Formula  Symmetry  System  Functional  Remark  Result  experimental value
CoCuSi<sub>2</sub>  Pmc2<sub>1</sub>, No. 26  (010) slab, film thickness 11.3 Å  DFT (PBEsol)  -  work function 4.1 eV  -
Li2Ga2SiGe  P-4m2  -  r2SCAN meta-GGA  -  elastic Debye temperature 437.7 K  -
beta-antimony dioxide  -  Se substitutional on Sb (Se<sub>Sb</sub>) (4-fold site), sublattice concentration 1/12  PET-OMat-S (machine-learned potential)  -  substitution energy 3.1 eV  -
δ-TiH2  Fm-3m  (110) surface, 7.7 Å film  BLYP  -  density of states within about 0.2 eV of the Fermi level 0.504 states/eV per atom  -
indium(II) telluride (InTe)  P-6m2, No. 187  -  HSE06+D3(BJ)  -  calculated widest gap near the Fermi level 0.780 eV; calculated gap between filled and empty levels 0.780 eV  InTe (tetragonal TlSe-type, I4/mcm): band gap 0.4 eV (77 K, scanning tunnelling spectroscopy)
CrMoCN  P3m1, No. 156  (11-20) slab, film thickness 4.2 Å  DFT (PBE)  doubtful  mean distance to the nearest neighbour 1.958 Å; distance between the film's outermost nuclei 2.761 Å; shortest distance between two atoms 1.877 Å  -
LiSrCa3GaAs4  Cm  -  PET-OMat-S (machine-learned potential)  -  volume 25 Å³ per atom  -
NbMoB<sub>4</sub>  Immm, No. 71  -  DFT (PBE)  -  density of states within about 0.4 eV of the Fermi level 0.381 states/eV per atom  -
Ni2Ga2S4Br3Cl  -  sheet  DFT (PBEsol)  -  formation energy -0.6 eV per atom  -
orthorhombic nickel monogermanide  -  (001) slab, film thickness 8.6 Å  MACE-MPA-0 (machine-learned potential)  -  surface energy 1.2 J/m²  -
W<sub>4</sub>S<sub>3</sub>O<sub>5</sub>  Cm, No. 8  -  PBE+D3(BJ)  -  hole mass (harmonic mean over directions) 0.590 m_e  -
ordered Si<sub>0.5</sub>Sn<sub>0.5</sub>  R-3m, No. 166  (0001) slab, H-passivated thin film, t = 13.7 Å  PBE+D3  -  ionization potential 4.4 eV  -
orthorhombic disilver sulfate  Fddd, No. 70  (010) slab, film thickness 11.3 Å  DFT (PBEsol)  -  ionization potential 6.1 eV  -
LiPt  -  (11-20) slab, around 8 angstroms thick, outermost lithium swapped out for indium  DFT (PBEsol)  -  density of states within about 0.2 eV of the Fermi level 0.489 states/eV per atom  -
ordered Sc<sub>0.8</sub>In<sub>0.2</sub>N  Immm, No. 71  (010) slab, film thickness 4.6 Å  rev-vdW-DF2  -  electron affinity 3.1 eV  -
WZr<sub>2</sub>MoSe<sub>8</sub>  Pmm2, No. 25  -  PET-OMAD-S (machine-learned potential)  doubtful: it includes the strain energy of another functional's geometry  formation energy -0.9 eV per atom  -
NiTi<sub>2</sub>  Fm-3m, No. 225  (111) slab, film thickness 6.8 Å  DFT (PBE)  -  mean distance to the nearest neighbour 2.512 Å; distance between the film's outermost nuclei 4.934 Å; shortest distance between two atoms 2.509 Å  -
HfSeS  Cm  sheet, 2 layers  MS2  -  ionization potential 6.2 eV  -
TaMo5  Cmmm  Pb substituting for Mo (next to 4 Mo and 4 Ta), 5% Pb  r2SCAN meta-GGA  -  lattice constant a 4.537 Å; lattice constant b 13.54 Å; lattice constant c 3.190 Å; mean distance from the doped site to its 8 nearest neighbours 2.862 Å; change in volume per atom 1.899 %  -
WMoS2Se2  P3m1  neutral S-on-Se antisite (site 3 of 4), 36-atom cell, from the pure elements  PBE+D3(BJ)  -  formation energy -0.6 eV  -
Sb2BiBrI2  P21  -  PBE+D4  doubtful: the gap is so narrow that the bands may be crossed or inverted  calculated smallest direct gap 0.334 eV  -
InAlS3  R-3  -  PBE0  -  calculated widest gap near the Fermi level 2.999 eV; calculated gap between filled and empty levels 2.999 eV  -
LiInAsCl  R3m, No. 160  (11-20) slab, film thickness 8.4 Å  SCAN  -  ionization potential 5.4 eV  -
Zn<sub>4</sub>Hg<sub>5</sub>S<sub>3</sub>Te<sub>6</sub>  P1, No. 1  -  DFT (PBE)  -  formation energy -0.3 eV per atom  -